crystal; space group; system; measured; functional; remark; result
HfSeTe; P2/m; +2.4% uniaxial strain along [100]; -; PBE+D3(BJ); -; cell volume per atom 27 Å³/atom
4H-gallium monoselenide; -; +1.2% biaxial strain in the (0001) plane; -; PBE+D3(BJ); -; lattice strain Δd/d0 of the (0001) planes -0.698 %
RuIr2Si6; P-3m1, #164; -; -; MACE-MPA-0 (machine-learned potential); -; "second-order elastic constant C44 8.70 GPa; Hill-averaged Poisson ratio 0.463; longitudinal sound velocity vl (polycrystalline) 5.062 km/s; polycrystalline transverse sound velocity 1.322 km/s; elastic Debye temperature θD 179.9 K"
Ca2TiSnO6; Fm-3m, #225; -; -; rigid-ion Morse (force field); doubtful: the cell is unstable against strain in DFT; "G_VRH 95.76 GPa; isotropic Young's modulus in the Voigt–Reuss–Hill (VRH) scheme 241.4 GPa; second-order elastic constant C11 296.1 GPa; second-order elastic constant C12 104.1 GPa; second-order elastic constant C44 95.57 GPa; Hill-averaged Poisson ratio 0.261"
zinc-blende CuCl; F-43m; -; volume 19.90 Å³/atom (diffraction); PBE+D3(BJ); -; cell volume per atom 19 Å³/atom
rock-salt AgCl; Fm-3m; +2.4% biaxial strain in the (111) plane, other dimensions held; -; PBE+D3(BJ); -; lowest zone-center optical phonon frequency (negative if imaginary) 92.00 cm⁻¹
PdNiSi4; R-3m, #166; -; -; PET-OMat-S (machine-learned potential); doubtful: it relaxed to a cell whose proportions differ from the given one's by over 8%; lowest zone-center optical phonon frequency (negative if imaginary) 60.24 cm⁻¹
phenacite-type trigermanium tetranitride; -; -1% uniaxial strain along [0001]; -; PET-MAD-S 1.6 (machine-learned potential); -; cell volume per atom 12 Å³/atom
In4Te2SeS; P3m1, #156; +3% biaxial strain in the (0001) plane; -; PET-MAD-S 1.6+D3(BJ) (machine-learned potential); -; "E_strain 12.69 meV atom⁻¹; average in-plane normal stress (+ tensile, − compressive) 2.060 GPa"
PbBr2 (plumbous bromide); Cmce, #64; +1% biaxial strain in the (001) plane; unstrained PbBr2 (Pnma): optical gap 3.93 eV (8 K, two-photon excitation spectroscopy); DFT-HSE06; -; calculated min. direct gap 3.317 eV
ZrSiC2; R3m, #160; +1.6% uniaxial strain along [0001]; -; HSE06@PBE; -; calculated E_gap 1.7 eV
Mn7Pd4Cu17; P4mm, #99; -; -; DFT-PBE; -; "unit-cell edge length a 3.807 angstrom; lattice constant c 25.49 angstrom"
TaNbC2; Pmm2, #25; on the lattice of TaNbN2; -; DFT-PBEsol; -; lowest zone-center optical phonon frequency (negative if imaginary) 131.5 cm⁻¹
Cd2TeSe; P-4m2, #115; -3% biaxial strain in the (001) plane; -; PW91; -; calculated min. direct gap 0.279 eV
CsLiMoSe4; F-43m, #216; -; -; DFT-PBEsol; doubtful; mh* (harmonic average over directions) 0.922 m_0
chalcopyrite magnesium silicon arsenide; I-42d, #122; -; -; DFT-r2SCAN; -; "mh* (harmonic average over directions) 0.260 m_0; G_VRH 32.33 GPa; isotropic Young's modulus in the Voigt–Reuss–Hill (VRH) scheme 83.33 GPa; second-order elastic constant C11 106.0 GPa; second-order elastic constant C12 45.46 GPa"
Co3NiSi8; C2/m, #12; -1.5% biaxial strain in the (100) plane; -; DFT-PBEsol; -; cell volume per atom 12 Å³/atom
K2SeBr6; Fm-3m; -; volume 30.91 Å³/atom (diffraction); DFT (LDA); -; cell volume per atom 29 Å³/atom
NiCu2Al; F-43m, #216; -; -; DFT-PBEsol; -; lowest zone-center optical phonon frequency (negative if imaginary) 173.8 cm⁻¹
YSc2GaN4; R3m, #160; -; -; DFT-PBE; -; "mh* (harmonic average over directions) 0.659 m_0; G_VRH 86.44 GPa; isotropic Young's modulus in the Voigt–Reuss–Hill (VRH) scheme 224.2 GPa; second-order elastic constant C11 342.5 GPa; second-order elastic constant C12 124.5 GPa"
W4Se7Te; Cm, #8; +2.4% biaxial strain in the (100) plane, other dimensions held; -; PBE+D3(BJ); -; average electron effective mass 0.46 m_0
WMoTe4; P-6m2; -; -; rVV10; -; incompressibility 40 GPa
double perovskite Ba2NiMoO6; -; at 4.5 GPa; Ba2NiMoO6 (Fm-3m) at ambient pressure: a = 8.049 Å (diffraction); DFT-PBE; -; "unit-cell edge length a 8.018 angstrom; crystallographic density Dx 6.768 g/cm^3; mean nearest-neighbour distance 2.128 angstrom; average distance from the Ni site to its 6 nearest neighbors 2.076 angstrom"
BaYAgCuO5; P4mm, #99; -0.5% biaxial strain in the (001) plane; -; DFT-PBE; -; "unit-cell edge length a 3.955 angstrom; lattice constant c 8.012 angstrom; crystallographic density Dx 6.329 g/cm^3; mean nearest-neighbour distance 2.156 angstrom; distance from yttrium to the closest atom in its first coordination shell 2.414 angstrom; distance from yttrium to the furthest atom in its first coordination sphere 2.423 angstrom"
Co2PtPd; Cmmm, #65; -; -; DFT (LDA); -; magnetization M 1.1 μB/atom
HfNbN2; C2/m, #12; -; -; MS2; doubtful: it includes the strain energy of another functional's geometry; E_form -1.5 eV atom⁻¹
SnGeSiN4; Pm, #6; -; -; PET-OMAD-S+D3(BJ) (machine-learned potential); -; lowest zone-center optical phonon frequency (negative if imaginary) 84.50 cm⁻¹
2H-carborundum; -; -0.75% biaxial strain in the (0001) plane; unstrained SiC (3-layer polytype, F-43m): highest zone-centre phonon 795 cm⁻¹ (Raman); CHGNet 0.3.0 (machine-learned potential); without LO-TO splitting; highest-frequency Γ mode without LO–TO splitting 633 cm⁻¹
RuRh; C2/m, #12; -; -; DFT (LDA); -; "mean density of states in a window of roughly ±0.2 eV centred on EF 1.175 states/eV per atom; Fermi-surface average of vF 5.013 10⁵ m/s"
ScBN2; R3m, #160; on the lattice of InBN2; -; DFT-PBEsol; doubtful; mh* (harmonic average over directions) 0.746 m_0
ZnSiN2; P-6m2; at 3 GPa; -; PBE+D3(BJ); -; "mean density of states in a window of roughly ±0.2 eV centred on EF 0.264 states/eV per atom; Fermi-surface average of vF 5.138 10⁵ m/s"
K2NiF4-type distrontium stannate; I4/mmm, #139; +0.8% biaxial strain in the (110) plane; unstrained Sr2SnO4 (Cmce): optical gap 4.6 eV (roughly, at an unstated temperature, by optical absorption); HSE06@PBE; -; calculated E_gap 4.4 eV